DFT results

Ca2SO in P4/mmm; vdW-DF-C09 (remark: without LO-TO splitting); top optical phonon: 372 cm⁻¹
Cd2SeTe in #156, -0.5% isotropic strain within the (11-20) plane; Stillinger-Weber (force field) (remark: without LO-TO splitting); top optical phonon: 243 cm⁻¹
HfSSe in #10, -1.5% isotropic strain within the (100) plane; PBE+D3(BJ) (remark: without LO-TO splitting); top optical phonon: 317 cm⁻¹
trigonal Te, -4.5% strain along the [1-100] axis, no transverse cell relaxation; PET-OMat-S+D3(BJ) (machine-learned potential) (remark: without LO-TO splitting); top optical phonon: 141 cm⁻¹ [observed: unstrained Te (crystalline tellurium (helical chains), P3121): highest zone-centre phonon 144 cm⁻¹ (Raman spectroscopy)]
L12 SnPd3 in #221; PBE (remark: without LO-TO splitting); top optical phonon: 186 cm⁻¹
Ag5PS4I2 in Amm2; PET-OMat-S (machine-learned potential) (remark: without LO-TO splitting); top optical phonon: 484 cm⁻¹
AgCs2SbCl6 double perovskite, +1.5% isotropic strain within the (001) plane; PBEsol (remark: without LO-TO splitting); top optical phonon: 265 cm⁻¹ [observed: unstrained AgCs2SbCl6 (Fm-3m): highest zone-centre phonon 288 cm⁻¹ (powder, Raman)]
IrSr2O2S2 in #44; MACE-MPA-0 (machine-learned potential) (remark: without LO-TO splitting); top optical phonon: 578 cm⁻¹
Li6PBi in #187, +1.5% isotropic strain within the (0001) plane; PET-OMAD-S (machine-learned potential) (remark: without LO-TO splitting); top optical phonon: 475 cm⁻¹
ZnCdSn2O4 in #6; MACE-MPA-0 (machine-learned potential) (remark: without LO-TO splitting); top optical phonon: 455 cm⁻¹
BeHg2SeTe2 in #119; SevenNet-l3i5 (machine-learned potential) (remark: without LO-TO splitting); top optical phonon: 415 cm⁻¹
AlGaSb2 in #115, at 4 gigapascals; PBE (remark: without LO-TO splitting); top optical phonon: 341 cm⁻¹
SnSe, atomically thin sheet; LDA (remark: without LO-TO splitting); top optical phonon: 198 cm⁻¹
Ga2InN3 in #119, +2% isotropic strain within the (001) plane; CHGNet 0.3.0 (machine-learned potential) (remark: without LO-TO splitting); top optical phonon: 542 cm⁻¹
GeSi2 in #44; PW91 (remark: without LO-TO splitting); top optical phonon: 469 cm⁻¹
AlAuF4 in #65; PBEsol (remark: without LO-TO splitting); top optical phonon: 619 cm⁻¹
YB6 in #221; SevenNet-l3i5 (machine-learned potential) (remark: without LO-TO splitting); top optical phonon: 1360 cm⁻¹
GeSi3 in #115; PBEsol (remark: without LO-TO splitting); top optical phonon: 486 cm⁻¹ [observed: Si0.75Ge0.25 (diamond-type random alloy, Fd-3m): highest zone-centre phonon 502 cm⁻¹ (film, 300 K, Raman scattering)]
HfWSiPd in Pmmm; PBE (remark: without LO-TO splitting); top optical phonon: 266 cm⁻¹
GaHO2, atomically thin sheet; PW91 (remark: without LO-TO splitting); top optical phonon: 1384 cm⁻¹
HfZr2N3 in Immm; PET-OMat-S (machine-learned potential) (remark: without LO-TO splitting); top optical phonon: 486 cm⁻¹
ScN in #194, at 10 gigapascals; PBEsol (remark: without LO-TO splitting); top optical phonon: 553 cm⁻¹ [observed: ScN (Fm-3m): highest zone-centre phonon 340.7 cm⁻¹ (film, spectroscopic ellipsometry)]
Ga4Sb3P in P-43m; r²SCAN (remark: without LO-TO splitting); top optical phonon: 309 cm⁻¹
In2ZnS4, atomically thin sheet; PET-MAD-S 1.6 (machine-learned potential) (remark: without LO-TO splitting); top optical phonon: 386 cm⁻¹